Calculated properties

GaZn2AgSe4 (I-42m) (+2.4% uniaxial strain along [110]) was studied in Hartree-Fock, where its strain energy equals 2.879 meV atom⁻¹ and its tension-positive uniaxial stress equals 1.447 GPa.
ZnO (P63mc) (-0.5% biaxial strain in the (11-20) plane) was studied in DFT-PBEsol, where its strain energy equals 0.337 meV atom⁻¹ and its ⟨σ_∥⟩ (tension positive) equals -0.909 GPa.
In3MgBa (I-4m2) was studied in r2SCAN+D3(BJ)-ATM+SOC, where its electronic DOS in a window of about ±0.2 eV centered on the Fermi energy equals 0.304 states/eV per atom.
Within SCAN, NbNiSi (P4/nmm) is found to have an average volume per atom of 13.4 A^3/atom.
Within DFT-r2SCAN, CuCo2Nb3 (P-3m1) (-1% uniaxial strain along [11-20]) is found to have a frequency of the lowest Γ-point optical mode (negative values denote imaginary frequencies) of 112.7 cm-1.
In2AlNP2 (I-4m2) was studied in DFT-r2SCAN, where its E_f equals -0.31 eV per atom.
Ca3PBrI2 (Pm) (on the lattice of Cd3PBrI2) was studied in DFT-HSE06, where its computed bandgap energy equals 2.83 eV.
N2H8AtCl (F-43m) (at 3 GPa) was studied in r2SCAN+D3(BJ), where its frequency of the lowest Γ-point optical mode (negative values denote imaginary frequencies) equals 103.4 cm-1, its relative permittivity ε_r (electronic contribution, averaged over directions) equals 3.363, its static refractive index n(0) averaged over directions equals 1.834 and its refractive index difference n_e − n_o equals 0.000.
HfSn2C3 (P3m1) was studied in MS0, where its E_f equals 0.47 eV per atom.
In4AlAs5 (I-4m2) was studied in LAK (remark: doubtful: it includes the strain energy of another functional's geometry), where its E_f equals -0.45 eV per atom.
Mg2CaPAs (P3m1) was studied in rSCAN, where its computed lowest direct bandgap equals 2.649 eV.
AgY2F8 (C2/m) was studied in mBEEF, where its electronic DOS in a window of about ±0.4 eV centered on the Fermi energy equals 0.231 states/eV per atom.
ZrTiC2 (P4/mmm) was studied in MACE-MPA-0 (machine-learned potential), where its average volume per atom equals 11.9 A^3/atom.
MgTe (R-3m) was studied in rev-vdW-DF2, where its frequency of the lowest Γ-point optical mode (negative values denote imaginary frequencies) equals 59.98 cm-1, its average κ_L at room temperature equals 5.428 W/m·K, its lattice thermal conductivity perpendicular to the c axis at room temperature equals 7.446 W/m·K, its lattice thermal conductivity κ_L along c at room temperature equals 1.391 W/m·K and its mean phonon thermal conductivity κ_ph at room temperature, excluding phonon-isotope scattering equals 5.566 W/m·K.
Within SCAN+rVV10, SnTaS3Se (P3m1) is found to have an E_f of -0.58 eV per atom.
Within DFT-PBEsol, Zn2GeO4 (I-42d) (at 9 GPa) is found to have a computed bandgap energy of 1.99 eV. Measurements on Zn2GeO4 (R-3) at ambient pressure find a band gap of 4.4 eV (powder, diffuse reflectance).
Within DFT-PBEsol, Mn2La2O3Se2 (I4/mmm) is found to have an E_f of -2.15 eV per atom.
PbGaFe (F-43m) was studied in rSCAN (remark: not the ground state), where its electronic DOS in a window of about ±0.2 eV centered on the Fermi energy equals 0.605 states/eV per atom, its average electron speed at the Fermi level equals 6.599 10⁵ m/s, its electron spin polarization in an energy window around E_F equals -39.54 % and its largest local magnetic moment (spin contribution) equals 2.445 μB.
Within DFT-PBEsol, AlCu2Ti (Fm-3m) (+2% biaxial strain in the (110) plane) is found to have an average volume per atom of 13.6 A^3/atom. Experimentally, unstrained AlCu2Ti (Fm-3m) has a volume of 13.66 Å³/atom (diffraction).
Ca2SrTe3 (P-3m1) was studied in PBEsol on HSE06 bands + SOC, where its direction-averaged μ_e at room temperature equals 75.80 cm² V⁻¹ s⁻¹, its 300 K electron mobility parallel to the basal plane equals 75.62 cm² V⁻¹ s⁻¹, its electron mobility μ_e in the c direction at room temperature equals 76.15 cm² V⁻¹ s⁻¹, its 300 K hole mobility μ_p, avg. over crystal directions equals 59.12 cm² V⁻¹ s⁻¹, its hole mobility within the (001) plane at room temperature equals 56.69 cm² V⁻¹ s⁻¹ and its hole mobility along the c axis at room temperature equals 64.00 cm² V⁻¹ s⁻¹.
rock-salt HfN (Fm-3m) (-2.4% uniaxial strain along [111]) was studied in DFT-PBEsol, where its electronic DOS in a window of about ±0.2 eV centered on the Fermi energy equals 0.286 states/eV per atom, its average electron speed at the Fermi level equals 11.17 10⁵ m/s, its strain energy equals 7.326 meV atom⁻¹ and its tension-positive uniaxial stress equals -8.392 GPa.
Within DFT-HSE06, AlYLaCd (F-43m) is found to have a frequency of the lowest Γ-point optical mode (negative values denote imaginary frequencies) of 103.4 cm-1.
Within DFT-PBEsol, BiAlCa2O6 (I4/m) is found to have a static dielectric constant of 34.1.
BaCuZnIn (R3m) was studied in DFT-PBEsol, where its electronic DOS in a window of about ±0.2 eV centered on the Fermi energy equals 0.689 states/eV per atom, its average electron speed at the Fermi level equals 4.209 10⁵ m/s, its Voigt–Reuss–Hill shear modulus equals 19.22 GPa, its Hill Young's modulus E_H equals 50.44 GPa, its elastic modulus C11 equals 87.78 GPa and its elastic modulus C12 equals 31.96 GPa.